Simulation summary

formula & symmetry & system & functional & remark & result & experimental value \\
\hline
ordered Hg₀.₈Zn₀.₂Se₀.₈Te₀.₂(010) surface & Imm2, no. 44 & 8.7 Å thick film & r²SCAN & - & ionization potential 5.29 eV & - \\
AcOH(110) surface & F4̄3m, no. 216 & 10.3 Å thick film & HSE & - & distance between the film's outermost nuclei 8.861 Å; shortest distance between two atoms 2.386 Å & - \\
TaZrSi & P4/nmm, no. 129 & neutral v_Ta center, supercell of 24 atoms & HSE & - & density of states within about 0.4 eV of the Fermi level 0.404 states/eV per atom & - \\
HfTiZnGa & I-4m2 & neutral Ti-on-Ga antisite, 32-atom cell, from the pure elements & r²SCAN & - & formation energy 1.58 eV & - \\
TaLi₃O₄ & C2/m, no. 12 & neutral v_Ta center, supercell of 48 atoms & revPBE0 & doubtful & calculated widest gap near the Fermi level 1.909 eV & undoped TaLi3O4 (alloy, Fm-3m): band gap 4.65 eV \\
CuSrSb(112̄0) surface & P6₃/mmc, no. 194 & 4.5 Å thick film & HSE & - & electron affinity 2.51 eV & - \\
HZn₂BO₄ & P2₁, no. 4 & neutral v_O center (site 4 of 4), 32-atom host supercell, chemical potentials taken from the elemental phases & HSE & doubtful: it includes the strain energy of another functional's geometry & formation energy 5.30 eV & - \\
PbAt₂ & R3̄m, no. 166 & two-dimensional crystal, number of layers: 3 & GGA-PBEsol & - & electron affinity 4.04 eV & - \\
AgAuF₅ & C2/c, no. 15 & Cd_Ag center, sublattice concentration 1/4 & DFT-LDA & doubtful: a missing or small moment may come from starting with too little spin, or none & net spin moment of the cell 0.000 μB; largest spin moment on one atom 0.000 μB & - \\
Y₃GeC(100) surface & Cmcm, no. 63 & 7.4 Å thick film & HSE & doubtful: the cells may differ in a second way, such as a distortion that only some of them made, so their differences needn't come from the stated change & work function 2.64 eV & - \\
Li4IrO5 & I4/m & (001) surface, 7.8 Å film & MACE-MPA-0 (machine-learned potential) & - & surface energy 0.56 J/m² & - \\
Gd3AlO6 & Cmc21 & neutral Al vacancy, 40-atom cell & GGA-PBEsol & doubtful & mean outward shift of the defect site's first shell of neighbours 0.345 Å; largest shift of a host atom 0.412 Å & - \\
AlLa₃MgS₇ & P6₃, no. 173 & Br_S center (site 3 of 3), sublattice concentration 1/14 & mBEEF & doubtful: the moment doesn't fit the electron count, so bands are partly filled on this k-mesh & net spin moment of the cell 0.559 μB; largest spin moment on one atom 0.099 μB & - \\
CoRuTi₂Si₂(100) surface & Pmn2₁, no. 31 & 7.6 Å thick film & DFT-LDA & doubtful: it includes the strain energy of another functional's geometry & surface energy 2.77 J/m² & - \\
Cu₂GeSeTe₂ & Cm, no. 8 & - & vdW-DF-cx & - & density of states within about 0.4 eV of the Fermi level 0.289 states/eV per atom & - \\
Sc3AsSe & P21/m & - & r²SCAN & - & density of states within about 0.4 eV of the Fermi level 0.658 states/eV per atom & - \\
Au₂Pd₉Pt & P4/mmm, no. 123 & neutral v_Pd center (site 3 of 4), supercell of 24 atoms & r²SCAN & - & density of states within about 0.4 eV of the Fermi level 1.422 states/eV per atom & - \\
Ta3B2 & P4/mbm & Na substituting for Ta (12-fold site), 1 in 18 & SCAN & doubtful: it includes the strain energy of another functional's geometry & substitution energy 4.06 eV & - \\
orthorhombic CaGeO₃ perovskite & - & - & SCAN+rVV10 & doubtful: it includes the strain energy of another functional's geometry & formation energy -2.59 eV per atom & CaGeO3 (P-1): formation enthalpy -1280 kJ/mol (298 K, thermochemical tables) \\
AlGaMgS₃Te & P1, no. 1 & - & GGA-PBEsol & - & transverse speed of sound in a polycrystal 2.372 km/s; elastic Debye temperature 272.0 K & - \\
Zn₂BaSb₂ & P3̄m1, no. 164 & - & HSE & doubtful: it includes the strain energy of another functional's geometry & formation energy -0.64 eV per atom & - \\
AlCu₂Ta & P4mm, no. 99 & Cd_Al center, sublattice concentration 1/8 & GGA-PBEsol & - & density of states within about 0.4 eV of the Fermi level 0.422 states/eV per atom & - \\
C15 Co₂Nb & - & Pb_Nb center, sublattice concentration 1/8 & OFR2 & - & substitution energy 1.50 eV & - \\
Rb2CdSbH & P21/m & (010) surface, 4.7 Å film & r²SCAN & - & surface energy 0.31 J/m² & - \\